## CoGa15Si16O48 in No. 157
PBE0 results
E_f: -2.35 eV/atom

## CsHgSbSe3 in No. 36, non-spin-polarized
HSEsol results
theoretical band gap: 1.55 eV
measured: CsHgSbSe3 (Cmcm): band gap 1.6 eV (powder, diffuse reflectance)

## Ag2Au8In in No. 12, (51-1)-oriented surface, slab: large
the study of adsorption in BEEF-vdW (on RPBE's structures) results
BEEF-vdW ensemble standard deviation of the COOH adsorption energy: 0.19 eV
BEEF-vdW ensemble standard deviation of the HCOO adsorption energy: 0.23 eV
σ_BEEF-vdW(ΔE_ads(COOH) − ΔE_ads(HCOO)): 0.21 eV

## Pb4Sb3 in No. 166
r2SCAN+rVV10 results
G-modulus: 20 GPa
Young's modulus E: 51 GPa

## La31Ti in No. 221
r2SCAN results
E_f: 0.02 eV/atom

## RaMg2Pt in Cmcm
r2SCAN+rVV10 results
ρ_calc: 7.05 g/cm³
decomposition energy ΔEd (compound minus competing phases): 16 meV/atom
cohesion energy: 3.39 eV/atom
total DOS at the Fermi energy: 0.51 per eV per atom

## MnIrSi in No. 62, (100)-oriented surface
r2SCAN results
electron work function: 3.82 eV

## Ti4BN3 in C2/m
r2SCAN results
G-modulus: 190 GPa
Young's modulus E: 461 GPa

## OsMo17N36 in Cm
HSE06 results
theoretical band gap: 0.54 eV

## MgCd2Se3 in No. 44
evGW0 results
theoretical band gap: 2.73 eV

## Pd3Se in No. 63
r2SCAN results
B0: 112 GPa

## VMo2 in No. 12
r2SCAN results
theoretical band gap: 0.00 eV

## Tm2MgSe4 spinel
HSE06 results
remark: 4f levels left out
theoretical minimum direct band gap: 2.23 eV
theoretical SOC-corrected band gap: 2.07 eV

## LaAg3S3 in No. 148
r2SCAN results
net magnetization: 0.00 μB per atom

## Ti5Al2Sn in No. 69, (001)-oriented surface
r2SCAN results
γ_surf: 1.62 J/m^2

## ordered Cs1.75K0.25PdI6 in No. 121
HSEsol results
V/N: 39.8 A^3/atom

## BiZn16Al15O16N16 in No. 8
r2SCANh results
E_f: -1.62 eV/atom

## MnGa2O4 in No. 227
HSE06 results
theoretical minimum direct band gap: 3.22 eV
theoretical SOC-corrected band gap: 3.22 eV

## Sc3Sb2 in P4/nmm
r2SCAN+rVV10 results
B0: 74 GPa

## YMnW2O8 in No. 2
r2SCAN+U results
ρ_calc: 7.29 g/cm³
decomposition energy ΔEd (compound minus competing phases): 31 meV/atom

## Rh2CdGa in No. 123, (110)-oriented surface
r2SCAN results
γ_surf: 1.62 J/m^2

## YZr2N3 in No. 139, (110)-oriented surface
r2SCAN results
remark: on (110), C next to Zr, H to N and Zr
r2SCAN E_act for CH4_ads dissociation: 1.00 eV
activation barrier Ea for dissociative adsorption of CH4(g) calculated with the r2SCAN functional: 0.864 eV
r²SCAN transition state energy for dissociative chemisorption of CH4: 0.86 eV

## Sm3TmO6 in No. 148
HSE06 results
remark: 4f levels left out
theoretical band gap: 5.66 eV

## Bi8Se3 in No. 166, point defect Vac_Bi⁰, bismuth-rich environment
r2SCAN+rVV10 results
formation energy: 0.46 eV

## AgPN2 in No. 122, (213)-oriented surface
r2SCAN+rVV10 results
remark: may be polar
γ_surf: 1.92 J/m^2

## Mg15HgZn8Se16S8 in No. 1
r2SCANh results
E_f: -1.29 eV/atom

## beta-LiErO2
r2SCAN results
V/N: 12.5 A^3/atom
measured: volume 12.66 Å³/atom (diffraction)

## K3VO4 in I-42m, (112) surface
r2SCAN results
γ_surf: 0.26 J/m^2

## Fe-langasite Sr3Fe3SbSi2O14
HSE06 (on a learned potential's structures, which DFT didn't relax again where its forces were small, with any size correction from that potential's own relaxations, and in HSE06's lattice) results
copper interstitial migration energy along the most favorable pathway (HSE06): 0.508 eV

## Mn4RhS8 in No. 12, start: HSE06
DFT (HSE06) results
HSE06 starting-point band gap for G0W0: 0.23 eV

## Ca2Cu3 in No. 63
r2SCAN results
E_f: -0.08 eV/atom

## defect chalcopyrite ZnGa2Se4 in No. 82
r2SCAN+rVV10 results
B0: 48 GPa
measured: ZnGa2Se4 (defect stannite, I-42m): bulk modulus 47 GPa (powder, 300 K, high-pressure X-ray diffraction)